We ran r²SCAN+rVV10 on the reaction Si-O + HBr → Si-Br + H-O of one molecule with one Si-O bond in organosilicate glass (SiCOH) with CH3/Si = 1/3 (Si30C10O55H30 model) (single reaction site picked for a low TS: breaking bond 1.62 Å, first shell of attacked Si 4 O, first shell of leaving O 2 Si, angle at leaving atom 122°) (remark: this method missed its lab check on reaction energies; the glass is a bond-switching model; the attacked bond doesn't fully break) and found that its Gibbs free energy of reaction at 25 °C with each gas at 1 bar is 0.89 eV, its Gibbs free energy of reaction at 400 °C with each gas at 1 bar is 1.44 eV and its Gibbs free energy of reaction at 900 °C with each gas at 1 bar is 2.15 eV.
When SiGe (F-43m) with a substitutional beryllium concentration of 1.5×10²¹ cm⁻³ (6.25% of the silicon sublattice) (ordered-alloy model without spin-orbit coupling, periodic arrangement of neutral dopant atoms, undoped bulk r2SCAN cell dimensions) is calculated with HSE06 on r²SCAN geometries (remark: not checked against measurements), the number of valence-band holes per acceptor is 2 and the calculated energy gap of the pure host crystal is 1.091 eV.
When vanadium (V, which isn't a vacancy) on Hf's site in HfSiO4 (I41/amd) (net spin 0 μB at charge +1 and 1 μB at charge 0) is calculated with DD-r²SCAN + one-dimensional multiphonon theory with HSE06 coupling (remark: such values missed their lab check badly, and real capture can be far faster), the hole capture cross-section σp at 300 K via direct multiphonon emission, defect charge q = 0 before capture is 3.4e-17 cm².
We ran ωB97M-V//ωB97X-D3(BJ) on the reactant complex (RC) of Hf(N(CH3)2)4 + HCOOH → Hf(N(CH3)2)3(HCOO) + HN(CH3)2, a gas-phase protolysis (spin multiplicity 1) (remark: not checked against measurements) and found that its enthalpy relative to the separated reactants at 298 K is -43.5 kJ/mol.
We ran r²SCAN on Ti2N (P4_2/mnm, tetragonal) (anti-rutile-type structure) and found that its cell length a is 4.935 Å and its c-axis lattice parameter is 3.022 Å. In the lab, it shows a = 4.945, c = 3.034 Å (database).
We ran r²SCAN+rVV10 on the band of the bend of OH bonded to Hf and two La (the 2nd highest in wavenumber of 3 such; one mode per cell) at the reacting site after the step O-H* + HfCl4 → O-HfCl3* + HCl on hydroxylated (0001) surface of hexagonal La2O3 with 10.0 OH groups per square nanometer (1.2 nm² supercell) (remark: such values missed their lab check in r2SCAN+rVV10; one of several forms of this termination; the product may have lower forms) and found that its wave number (harmonic) is 791 cm-1 and its ν̃_harm with H replaced by ²H is 581 cm-1.
We ran TASK on r²SCAN geometries on the F-43m CdTe host with bromine incorporated at 6.25% of the tellurium lattice positions (9.0×10²⁰ cm⁻³) (periodic dopant array, charge state q = 0, cell fixed to the undoped r2SCAN+rVV10 lattice, no SOC) (remark: the same calculation in HSE06 missed its lab check) and found that its calculated doped-minus-undoped band gap difference using the host-like band edges is -0.102 eV.
When GaN (P63mc) with Zr on 2.78% of the Ga sites (1.2×10²¹ cm⁻³) (periodic array of neutral dopants, at the undoped r2SCAN lattice, no spin-orbit coupling) is calculated with LAK on r²SCAN geometries (remark: not checked against measurements), the doping-induced valence band edge shift (aligned at the host cores) is -0.071 eV, the Bloch spectral weight of the VB edge is 92 %, the atom-projected weight of Zr at the valence band edge EV is 0.3 %, the shift of the conduction band minimum on doping, referenced to the host atomic cores is -0.010 eV, the Bloch spectral weight of the CB edge is 97 % and the Zr character at the bottom of the conduction band is 0.5 %.